Relaxed structures from a DFT study of W on Hf's site in HfZrO4 (Cmmm)

They can include metastable forms and reference structures, such as a clean host or a free molecule. Learned potentials proposed many of the starting structures, and made any amorphous part.

A periodic cell (Hf23O96WZr24, charge -4), relaxed in r2SCAN with forces of up to 0.10 eV/Å left:
144
Lattice="-13.71 0 0 -6.855 -6.8707 9.7154 -6.855 6.8707 9.7154" pbc="T T T"
O -8.966 0.002 0.027
Hf -6.837 0.009 0.013
O -4.767 0.019 0.044
Zr -3.009 0.102 1.53
Zr -10.401 0.044 1.63
O -13.018 1.34 1.92
Hf -13.714 -0.058 3.183
O -8.918 0.033 3.219
Hf -6.803 0.012 3.234
O -4.739 0.035 3.196
O -11.57 -0.2 3.338
O -15.741 -0.022 3.413
Zr -10.226 0.002 4.848
Zr -3.515 0.026 4.813
O -10.284 2.12 4.843
Zr -6.846 -3.439 4.904
O -10.232 -2.116 4.881
O -3.453 -2.097 4.872
O -13.697 -1.359 4.902
O -6.838 -1.313 4.857
O -13.671 1.321 4.872
O -6.839 1.329 4.859
O -3.456 2.14 4.866
Zr -6.861 3.438 4.866
Hf -13.712 0.002 6.443
Hf -17.15 -3.423 6.481
O -15.061 -3.445 6.481
O -12.368 -3.448 6.476
Hf -10.273 -3.441 6.484
O -8.209 -3.43 6.477
O -5.502 -3.44 6.496
O -15.79 0.028 6.474
O -11.617 0.027 6.474
O -8.925 0.012 6.509
Hf -6.853 0.006 6.52
O -4.776 0.016 6.51
O -15.056 3.441 6.48
O -12.365 3.433 6.463
Hf -10.284 3.436 6.474
O -8.206 3.422 6.48
O -5.502 3.446 6.479
Hf -17.131 3.456 6.477
O -6.928 -5.535 8.043
O -13.71 -5.543 8.101
O -17.137 -4.731 8.102
O -10.332 -4.709 8.106
Zr -13.71 -3.428 8.096
O -17.093 -2.09 8.087
O -10.34 -2.074 8.064
O -13.71 -1.314 8.104
O -6.847 -1.324 8.078
Zr -17.111 0.016 8.076
Zr -10.296 0.024 8.093
O -13.698 1.332 8.105
O -6.86 1.321 8.111
O -17.117 2.13 8.093
O -10.287 2.13 8.108
Zr -13.7 3.441 8.076
Zr -6.851 3.497 8.118
O -10.326 4.748 8.075
O -17.154 4.77 8.104
O -6.876 5.528 8.103
O -13.704 5.555 8.096
Zr -6.875 -3.52 8.179
O -18.548 -6.759 9.713
Hf -17.14 -3.409 9.719
O -15.052 -3.417 9.712
O -12.387 -3.394 9.721
Hf -10.296 -3.371 9.702
O -19.167 -3.305 9.708
O -8.286 -3.207 9.67
Hf -20.568 -0.06 9.727
O -18.474 0.005 9.709
O -15.786 0.026 9.723
Hf -13.71 0.008 9.722
O -11.634 0.019 9.728
O -8.954 0.013 9.722
O -19.199 3.397 9.708
O -15.047 3.44 9.71
O -8.2 3.423 9.718
Hf -17.133 3.452 9.719
O -12.358 3.458 9.727
Hf -10.271 3.488 9.718
W -20.716 -6.541 9.991
Zr -20.603 -3.702 11.235
O -13.72 -5.528 11.331
O -17.101 -4.719 11.349
O -10.271 -4.705 11.308
Zr -13.724 -3.423 11.344
O -17.091 -2.082 11.337
O -20.592 -1.357 11.334
O -13.715 -1.307 11.347
Zr -17.156 0.02 11.335
O -20.564 1.3 11.335
O -13.709 1.336 11.342
O -17.123 2.131 11.344
O -10.303 2.151 11.34
Zr -13.71 3.447 11.345
Zr -20.544 3.466 11.334
O -17.135 4.77 11.322
O -10.162 4.81 11.323
O -20.465 5.496 11.324
O -13.717 5.551 11.337
O -10.335 -2.071 11.364
Zr -10.279 0.035 11.352
O -21.932 -3.544 12.93
Hf -10.283 -3.419 12.947
Hf -20.578 -0.063 12.907
O -18.494 -0.012 12.943
O -15.799 0.023 12.947
Hf -10.274 3.501 12.944
Hf -17.167 -3.399 12.955
O -15.056 -3.416 12.968
O -12.37 -3.436 12.958
O -19.201 -3.348 12.979
O -22.668 0.016 12.965
Hf -13.721 0.02 12.996
O -11.641 0.031 12.965
O -21.909 3.44 12.961
O -19.202 3.423 12.971
O -15.048 3.441 12.964
Hf -17.13 3.477 12.96
O -12.355 3.466 12.951
Zr -20.554 -3.465 14.511
O -23.98 -2.091 14.568
O -17.122 -2.103 14.587
O -20.626 -1.337 14.578
O -13.721 -1.328 14.567
Zr -17.145 0.018 14.585
Zr -10.306 0.031 14.606
O -20.595 1.309 14.557
O -13.719 1.333 14.586
O -17.145 2.128 14.56
O -10.282 2.14 14.561
Zr -20.564 3.418 14.574
O -18.545 0.017 16.119
O -22.685 0.029 16.215
Hf -20.615 0.004 16.168
O -15.832 -0.008 16.163
O -11.657 0.007 16.199
Hf -13.771 -0.049 16.294
Zr -17.264 0.014 17.828
Zr -24.075 0.019 17.875
O -15.761 0.093 19.123

A periodic cell (Hf23O96WZr24, charge -3, atomic moments summing to 1 μB), relaxed in r2SCAN:
144
Lattice="-13.71 0 0 -6.855 -6.8707 9.7154 -6.855 6.8707 9.7154" pbc="T T T"
O -11.662 -0.004 0.283
Zr -10.161 0.006 1.606
Zr -3.341 0.011 1.566
Hf -13.653 -0.052 3.142
O -15.768 -0.007 3.236
O -4.738 0.017 3.213
O -11.594 -0.008 3.256
O -8.888 0.014 3.304
Hf -6.809 -0.001 3.258
O -10.298 -2.108 4.847
O -6.804 -1.338 4.849
Zr -3.412 0.02 4.831
O -13.701 1.325 4.839
O -3.439 -2.103 4.868
O -13.703 -1.33 4.861
Zr -10.284 0.007 4.851
O -6.826 1.308 4.871
O -17.136 2.129 4.866
O -10.282 2.119 4.868
Zr -6.855 3.423 4.858
Hf -13.703 0.016 6.441
O -5.499 -3.506 6.497
Hf -17.14 -3.428 6.481
O -15.056 -3.449 6.482
O -12.363 -3.422 6.463
Hf -10.256 -3.41 6.477
O -8.214 -3.34 6.46
Hf -6.848 -0.058 6.508
O -15.783 0.021 6.466
O -11.625 0.012 6.485
O -8.93 -0.011 6.485
O -4.757 0.003 6.471
O -12.37 3.435 6.47
O -8.213 3.411 6.466
O -5.507 3.432 6.471
Hf -17.142 3.478 6.484
O -15.062 3.453 6.479
Hf -10.288 3.459 6.474
O -7.414 -5.486 7.822
O -13.697 -5.536 8.102
O -17.206 -4.73 8.13
O -10.305 -4.734 8.083
Zr -13.69 -3.427 8.088
O -17.089 -2.088 8.073
O -10.319 -2.096 8.098
O -6.845 -1.352 8.099
O -13.707 -1.314 8.086
Zr -17.139 0.023 8.083
Zr -10.268 0.01 8.099
O -13.713 1.33 8.091
O -6.852 1.295 8.096
O -17.12 2.137 8.093
O -10.295 2.12 8.09
Zr -13.709 3.44 8.09
Zr -6.866 3.437 8.096
O -17.234 4.792 8.106
O -10.294 4.758 8.107
O -13.702 5.546 8.094
O -6.932 5.475 8.119
Zr -6.82 -3.604 8.172
W -6.737 -6.637 9.499
O -8.893 -6.795 9.691
Hf -17.123 -3.38 9.73
O -15.038 -3.413 9.706
O -12.364 -3.429 9.721
Hf -10.278 -3.421 9.712
O -8.232 -3.335 9.722
O -18.47 0.002 9.71
O -15.789 0.01 9.708
Hf -13.711 0.003 9.714
O -11.634 0.016 9.711
O -8.946 0.002 9.723
Hf -6.854 -0.045 9.714
O -19.218 3.417 9.716
O -15.061 3.447 9.706
O -12.371 3.434 9.722
Hf -10.286 3.44 9.713
O -8.218 3.39 9.716
Hf -17.146 3.47 9.715
O -11.61 6.864 9.708
O -19.146 -3.227 9.76
O -13.716 -5.547 11.331
O -17.104 -4.73 11.326
O -10.268 -4.743 11.33
Zr -20.548 -3.508 11.28
Zr -13.711 -3.431 11.337
O -10.316 -2.101 11.34
O -13.712 -1.321 11.331
Zr -17.129 0.017 11.341
O -20.561 1.326 11.325
O -13.72 1.326 11.331
O -17.137 2.123 11.327
O -10.301 2.123 11.342
Zr -13.72 3.433 11.35
Zr -20.574 3.502 11.311
O -10.266 4.764 11.326
O -13.724 5.549 11.335
O -20.56 5.554 11.279
O -20.532 -5.526 11.397
O -17.084 -2.088 11.366
O -20.575 -1.321 11.354
Zr -10.307 0.008 11.356
O -17.086 4.748 11.352
O -21.914 -3.431 12.941
O -12.358 -3.449 12.949
O -22.646 0.01 12.929
Hf -20.568 0.006 12.921
O -18.494 0.006 12.933
O -19.219 3.437 12.949
O -21.917 3.457 12.949
O -15.054 -3.457 12.956
O -19.212 -3.428 12.951
Hf -17.143 -3.444 12.954
Hf -10.271 -3.427 12.951
O -15.802 0.018 12.956
Hf -13.707 -0.002 12.995
O -11.629 0.015 12.962
Hf -17.139 3.433 12.957
O -15.058 3.43 12.965
O -12.366 3.44 12.953
Hf -10.292 3.45 12.953
Zr -20.57 -3.443 14.541
O -13.731 -1.359 14.541
O -23.971 -2.105 14.565
O -17.172 -2.121 14.558
O -20.588 -1.317 14.577
Zr -23.92 0.017 14.616
Zr -17.174 -0.003 14.583
O -20.588 1.328 14.574
O -13.746 1.318 14.565
O -23.967 2.132 14.566
O -17.133 2.116 14.585
Zr -20.565 3.435 14.565
Zr -13.728 3.397 14.617
O -11.68 -0.013 16.042
O -15.848 -0.158 16.131
O -22.688 0.029 16.246
Hf -20.623 0.006 16.197
O -18.509 0.024 16.199
Hf -13.711 -0.06 16.276
Zr -17.082 0.023 17.803
Zr -24.343 0.064 17.892
O -22.652 0.007 19.383
Hf -20.583 0.003 19.421

A periodic cell (Hf23O96WZr24, charge -3, atomic moments summing to 1 μB), relaxed in r2SCAN:
144
Lattice="-13.71 0 0 -6.855 -6.8707 9.7154 -6.855 6.8707 9.7154" pbc="T T T"
O -8.937 -0.008 0.045
Hf -6.836 -0.005 0.023
O -4.719 -0.013 0.058
Zr -10.595 -0.081 1.579
Zr -3.166 -0.089 1.649
O -14.561 -1.258 1.856
Hf -13.691 0.044 3.19
O -8.955 -0.034 3.197
Hf -6.864 -0.011 3.236
O -4.755 -0.044 3.2
O -11.646 0.076 3.398
O -15.823 0.244 3.402
O -3.431 -2.12 4.848
Zr -10.187 -0.015 4.833
Zr -6.857 -3.438 4.871
O -10.261 -2.128 4.865
O -13.733 -1.312 4.857
O -6.857 -1.328 4.864
Zr -3.506 0 4.858
O -6.852 1.312 4.859
O -13.701 1.357 4.892
O -10.243 2.107 4.879
O -3.501 2.122 4.899
Zr -6.851 3.438 4.895
Hf -13.705 0.004 6.448
Hf -17.138 -3.428 6.479
O -15.054 -3.427 6.47
O -12.367 -3.431 6.475
Hf -10.291 -3.444 6.485
O -8.209 -3.446 6.485
O -5.504 -3.423 6.481
O -15.799 -0.023 6.479
O -11.621 -0.027 6.476
O -8.927 -0.011 6.516
Hf -6.853 -0.013 6.526
O -4.784 -0.005 6.528
O -12.358 3.445 6.487
Hf -10.268 3.431 6.487
O -8.2 3.439 6.494
O -5.503 3.438 6.492
Hf -17.145 3.451 6.483
O -15.054 3.452 6.477
O -13.699 -5.554 8.101
O -6.823 -5.532 8.105
O -17.097 -4.753 8.083
O -10.286 -4.768 8.097
Zr -6.856 -3.491 8.121
Zr -13.71 -3.437 8.086
O -17.131 -2.126 8.114
O -10.293 -2.132 8.106
O -13.712 -1.329 8.107
O -6.848 -1.321 8.118
Zr -17.11 -0.018 8.098
Zr -10.305 -0.022 8.089
O -13.709 1.316 8.102
O -6.863 1.33 8.085
O -17.09 2.092 8.077
O -10.31 2.091 8.092
Zr -13.715 3.43 8.099
O -17.112 4.737 8.117
O -10.284 4.733 8.112
O -13.698 5.545 8.107
O -6.792 5.533 8.054
Zr -6.838 3.506 8.159
O -8.861 6.817 9.643
Hf -17.14 -3.476 9.725
O -15.055 -3.451 9.725
Hf -10.28 -3.472 9.73
O -19.213 -3.424 9.727
O -12.365 -3.444 9.719
O -8.209 -3.409 9.719
O -18.466 -0.001 9.725
O -15.783 -0.01 9.736
Hf -13.706 -0.006 9.727
O -11.629 -0.021 9.731
O -8.942 -0.006 9.717
Hf -20.558 0.073 9.737
O -19.162 3.267 9.688
Hf -17.137 3.378 9.709
O -15.045 3.407 9.726
O -12.373 3.411 9.717
Hf -10.291 3.397 9.721
O -8.239 3.355 9.718
W -20.466 6.586 9.951
O -13.698 -5.55 11.342
O -20.624 -5.507 11.334
O -17.209 -4.796 11.333
O -10.242 -4.794 11.326
Zr -20.572 -3.448 11.337
Zr -13.707 -3.445 11.347
O -17.117 -2.139 11.344
O -10.292 -2.144 11.35
O -20.563 -1.299 11.339
O -13.707 -1.334 11.343
Zr -10.259 -0.033 11.343
O -20.548 1.364 11.339
O -10.318 2.079 11.342
Zr -13.704 3.424 11.348
Zr -20.563 3.759 11.254
O -17.163 4.728 11.315
O -10.328 4.712 11.348
O -13.7 5.53 11.333
Zr -17.145 -0.028 11.354
O -13.706 1.311 11.35
O -17.103 2.088 11.365
Hf -20.556 0.068 12.914
O -19.227 3.579 12.918
Hf -17.135 -3.486 12.954
O -15.055 -3.453 12.96
Hf -10.281 -3.502 12.959
O -21.916 -3.427 12.971
O -19.212 -3.436 12.961
O -12.362 -3.447 12.96
O -22.64 0.007 12.958
O -18.467 -0.005 12.968
O -15.781 -0.02 12.966
Hf -13.7 -0.02 12.995
O -11.622 -0.018 12.954
O -21.931 3.391 12.973
Hf -17.148 3.422 12.957
O -15.063 3.443 12.96
O -12.371 3.413 12.971
Hf -10.268 3.39 12.962
Zr -20.586 3.462 14.529
Zr -20.558 -3.419 14.576
O -17.138 -2.13 14.569
O -10.273 -2.127 14.56
O -20.544 -1.307 14.564
O -13.697 -1.332 14.588
Zr -23.999 -0.022 14.589
Zr -17.109 -0.025 14.603
O -20.523 1.343 14.583
O -13.703 1.326 14.574
O -24 2.1 14.594
O -17.162 2.104 14.568
O -22.607 -0.018 16.155
Hf -20.531 -0.006 16.175
O -18.461 -0.022 16.201
O -15.775 -0.004 16.202
O -11.594 -0.004 16.186
Hf -13.672 0.049 16.291
Zr -23.891 -0.005 17.838
Zr -17.119 -0.016 17.869
O -25.369 0.011 19.225

A periodic cell (Hf11O48WZr12, charge -3, net moment 1 μB), relaxed in HSE06:
72
Lattice="6.855 -6.8707 0 -6.855 -6.8707 0 0 0 -9.7154" pbc="T T T"
O -4.803 -6.875 -9.708
O 2.113 -6.873 -9.695
W 6.755 -6.876 -9.471
Zr 3.754 -6.873 -8.157
O 0.092 -12.179 -8.101
Zr 0.03 -10.23 -8.079
O -3.458 -8.99 -8.093
O 3.541 -8.975 -8.105
O -0.016 -8.156 -8.097
Zr -3.486 -6.873 -8.101
O -0.016 -5.589 -8.098
O -3.458 -4.757 -8.095
O 3.541 -4.771 -8.106
Zr 0.03 -3.515 -8.086
O 0.096 -1.565 -8.083
Hf 6.812 -6.87 -6.753
Hf -3.409 -10.321 -6.476
O -1.331 -10.261 -6.454
O 1.369 -10.217 -6.451
O -4.761 -6.869 -6.475
O -2.103 -6.873 -6.478
Hf 0.042 -6.872 -6.465
O 2.127 -6.872 -6.521
O -1.332 -3.488 -6.456
O 1.369 -3.533 -6.453
Hf -3.407 -3.427 -6.477
O 4.798 -6.871 -6.334
O -3.442 -8.981 -4.866
O 3.442 -8.99 -4.85
O -0.007 -8.2 -4.853
Zr -3.454 -6.873 -4.867
Zr 3.368 -6.873 -4.885
O -0.008 -5.546 -4.852
O -3.441 -4.765 -4.865
Zr 0.014 -3.375 -4.85
O 0.017 -12.384 -4.835
Zr 0.014 -10.369 -4.844
O 3.442 -4.756 -4.849
O 0.017 -1.361 -4.837
O 2.046 -6.873 -3.267
O 4.728 -6.873 -3.258
Hf -3.419 -10.304 -3.239
O -1.336 -10.29 -3.229
O 1.352 -10.299 -3.23
O -4.778 -6.873 -3.239
O -2.134 -6.873 -3.232
Hf -0.045 -6.873 -3.236
Hf 6.797 -6.873 -3.222
O -1.335 -3.457 -3.232
Hf -3.419 -3.442 -3.238
O 1.352 -3.447 -3.232
O 0.008 -12.39 -1.61
Zr 0.013 -10.382 -1.594
O -3.445 -8.979 -1.616
O 3.428 -8.997 -1.633
O -0.002 -8.2 -1.626
Zr -3.505 -6.873 -1.584
Zr 3.357 -6.873 -1.616
O -0.002 -5.547 -1.625
O -3.444 -4.767 -1.615
O 3.427 -4.748 -1.633
Zr 0.013 -3.365 -1.599
O 0.008 -1.358 -1.613
O 4.808 -6.873 -0.257
Hf -3.409 -10.312 -0.006
O -1.333 -10.248 -0.005
O 1.367 -10.214 -0.008
O -2.118 -6.873 -0.004
Hf 0.027 -6.875 -0.02
O -1.333 -3.496 -0.006
O 1.367 -3.529 -0.01
Hf -3.411 -3.432 -0.005

A periodic cell (Hf11O48WZr12, charge -4), relaxed in HSE06 with forces of up to 0.14 eV/Å left:
72
Lattice="6.855 -6.8707 0 -6.855 -6.8707 0 0 0 -9.7154" pbc="T T T"
O -2.11 -6.873 -9.698
O 2.196 -6.875 -9.668
Hf 0.029 -6.8 -9.681
W 0.167 -0.425 -9.394
Zr -3.809 -6.986 -8.156
Zr 0.003 -3.045 -8.209
O -0.147 -12.389 -8.087
Zr -0.026 -10.371 -8.106
O 3.409 -9.053 -8.093
O -3.433 -9.041 -8.11
O 0.014 -8.204 -8.118
Zr 3.741 -6.981 -8.06
O 0.047 -5.521 -8.1
O -3.568 -4.843 -8.118
O 3.516 -4.82 -8.102
O -0.894 -1.234 -7.816
Hf 0.003 -6.825 -6.551
O -1.347 -10.284 -6.463
O 1.334 -10.335 -6.486
O -2.095 -6.89 -6.519
O 2.154 -6.92 -6.521
Hf -6.797 -6.836 -6.491
Hf -3.406 -3.535 -6.492
O -1.357 -3.484 -6.453
Hf 3.411 -3.51 -6.491
O 1.34 -3.301 -6.515
O -4.755 -6.785 -6.306
O 4.751 -6.631 -6.295
Zr 0.013 -10.28 -4.866
O -3.391 -9.007 -4.883
O 3.423 -9 -4.9
O 0.045 -8.179 -4.875
Zr -3.308 -6.905 -4.88
O 0.063 -5.526 -4.87
Zr -0.007 -3.403 -4.886
O 0.003 -1.326 -4.866
O 0.039 -12.358 -4.84
Zr 3.382 -6.891 -4.843
O -3.38 -4.775 -4.827
O 3.326 -4.764 -4.835
O -1.34 -10.271 -3.27
O 1.358 -10.244 -3.258
O -4.69 -6.891 -3.278
O -2.012 -6.899 -3.257
Hf 0.059 -6.866 -3.217
O 2.123 -6.893 -3.185
O 4.789 -6.912 -3.24
Hf -6.785 -6.817 -3.194
Hf -3.408 -3.42 -3.248
O -1.332 -3.399 -3.243
O 1.34 -3.42 -3.238
Hf 3.408 -3.425 -3.243
O 0.041 -12.329 -1.736
O -3.435 -4.775 -1.664
O 3.492 -4.794 -1.653
O 0.143 -1.316 -1.66
Zr -0.002 -10.344 -1.624
O -3.384 -9.024 -1.62
O 3.435 -9.012 -1.603
O 0.031 -8.178 -1.61
Zr -3.333 -6.892 -1.613
Zr 3.51 -6.896 -1.558
O 0.012 -5.529 -1.64
Zr 0.004 -3.323 -1.555
O -4.791 -7.027 -0.258
O 4.883 -6.965 -0.066
O 1.394 -3.602 -0.053
O -1.333 -10.297 -0.022
O 1.324 -10.329 -0.005
O -1.398 -3.573 -0.011
Hf -3.442 -3.511 -0.005
Hf 3.429 -3.51 -0.013

A periodic cell (Hf11O48WZr12, charge -3, net moment 1 μB), relaxed in DD-RSH-CAM:
72
Lattice="6.855 -6.8707 0 -6.855 -6.8707 0 0 0 -9.7154" pbc="T T T"
O -4.779 -6.874 -9.691
O 2.109 -6.873 -9.709
W 6.747 -6.875 -9.467
Zr 3.746 -6.873 -8.161
O 0.099 -12.186 -8.063
Zr 0.029 -10.236 -8.085
O -3.444 -8.994 -8.094
O 3.534 -8.977 -8.106
O -0.012 -8.156 -8.096
Zr -3.464 -6.873 -8.099
O -0.012 -5.589 -8.096
O -3.444 -4.751 -8.095
O 3.534 -4.77 -8.106
Zr 0.029 -3.51 -8.09
O 0.102 -1.56 -8.053
Hf 6.813 -6.871 -6.737
Hf -3.409 -10.32 -6.478
O -1.327 -10.264 -6.456
O 1.364 -10.218 -6.455
O -4.75 -6.871 -6.485
O -2.101 -6.873 -6.466
Hf 0.045 -6.872 -6.463
O 2.126 -6.873 -6.507
O -1.327 -3.483 -6.457
O 1.363 -3.529 -6.455
Hf -3.407 -3.427 -6.477
O 4.794 -6.872 -6.34
O -3.443 -8.982 -4.867
O 3.442 -8.993 -4.851
O -0.007 -8.199 -4.853
Zr -3.458 -6.873 -4.867
Zr 3.371 -6.873 -4.888
O -0.007 -5.547 -4.853
O -3.442 -4.764 -4.866
O 3.442 -4.752 -4.851
Zr 0.013 -3.374 -4.851
O 0.014 -12.384 -4.829
Zr 0.013 -10.371 -4.848
O 0.014 -1.361 -4.83
O 2.05 -6.873 -3.272
O 4.722 -6.873 -3.258
Hf -3.419 -10.304 -3.239
O -1.331 -10.284 -3.233
O 1.347 -10.296 -3.234
O -4.775 -6.873 -3.238
O -2.138 -6.873 -3.234
Hf -0.047 -6.873 -3.239
Hf 6.795 -6.873 -3.219
O -1.332 -3.462 -3.234
Hf -3.419 -3.442 -3.24
O 1.348 -3.449 -3.235
O 0.001 -12.385 -1.628
Zr 0.012 -10.384 -1.599
O -3.447 -8.98 -1.616
O 3.426 -9.001 -1.635
O -0.002 -8.196 -1.626
Zr -3.508 -6.873 -1.585
Zr 3.354 -6.872 -1.62
O -0.002 -5.55 -1.626
O -3.447 -4.765 -1.616
O 3.426 -4.744 -1.634
Zr 0.012 -3.363 -1.603
O 0.002 -1.363 -1.631
O 4.789 -6.873 -0.251
Hf -3.41 -10.313 -0.005
O -1.328 -10.255 -0.007
O 1.36 -10.224 -0.008
O -2.116 -6.873 -0.011
Hf 0.028 -6.874 -0.019
O -1.328 -3.49 -0.007
O 1.36 -3.521 -0.009
Hf -3.411 -3.433 -0.006

A periodic cell (Hf11O48WZr12, charge -4), relaxed in DD-RSH-CAM with forces of up to 0.17 eV/Å left:
72
Lattice="6.855 -6.8707 0 -6.855 -6.8707 0 0 0 -9.7154" pbc="T T T"
O -2.111 -6.876 -9.709
O 2.191 -6.882 -9.672
Hf 0.025 -6.809 -9.683
W 0.176 -0.432 -9.392
Zr -3.803 -6.983 -8.153
Zr 0 -3.039 -8.207
O -0.143 -12.387 -8.053
Zr -0.025 -10.372 -8.107
O 3.423 -9.053 -8.093
O -3.436 -9.038 -8.113
O 0.009 -8.205 -8.115
Zr 3.725 -6.978 -8.056
O 0.04 -5.545 -8.104
O -3.56 -4.836 -8.114
O 3.514 -4.81 -8.099
O -0.861 -1.233 -7.805
O -1.342 -10.278 -6.462
O 1.329 -10.331 -6.482
O -2.095 -6.892 -6.505
O 2.149 -6.917 -6.509
Hf -6.801 -6.83 -6.474
Hf 0.002 -6.83 -6.548
Hf -3.409 -3.524 -6.488
O -1.359 -3.474 -6.451
Hf 3.414 -3.498 -6.492
O 1.339 -3.304 -6.518
O -4.751 -6.787 -6.309
O 4.738 -6.655 -6.298
Zr 0.012 -10.277 -4.863
O -3.396 -9.006 -4.879
O 3.418 -9.002 -4.891
O 0.04 -8.179 -4.87
Zr -3.309 -6.903 -4.881
O 0.055 -5.527 -4.873
Zr -0.006 -3.406 -4.897
O 0.007 -1.328 -4.861
O 0.034 -12.358 -4.833
Zr 3.378 -6.892 -4.844
O -3.384 -4.771 -4.832
O 3.343 -4.761 -4.843
O -1.336 -10.266 -3.27
O 1.356 -10.239 -3.26
O -4.688 -6.889 -3.278
O -2.019 -6.895 -3.261
O -1.326 -3.403 -3.251
Hf 0.057 -6.861 -3.219
O 2.122 -6.886 -3.19
O 4.78 -6.912 -3.236
Hf -6.789 -6.825 -3.195
Hf -3.409 -3.423 -3.247
O 1.339 -3.428 -3.247
Hf 3.412 -3.432 -3.246
O 0.041 -12.315 -1.774
O -3.433 -4.773 -1.659
O 0.147 -1.325 -1.667
Zr 0.001 -10.343 -1.627
O -3.381 -9.03 -1.626
O 3.437 -9.015 -1.605
O 0.03 -8.178 -1.619
Zr -3.331 -6.895 -1.619
Zr 3.501 -6.899 -1.558
O 0.015 -5.537 -1.635
O 3.488 -4.793 -1.65
Zr 0.01 -3.333 -1.572
O -4.772 -7.03 -0.251
O 4.852 -6.965 -0.053
O 1.39 -3.583 -0.06
O -1.326 -10.304 -0.021
O 1.321 -10.332 -0.004
O -1.385 -3.555 -0.017
Hf -3.44 -3.511 -0.005
Hf 3.433 -3.51 -0.013
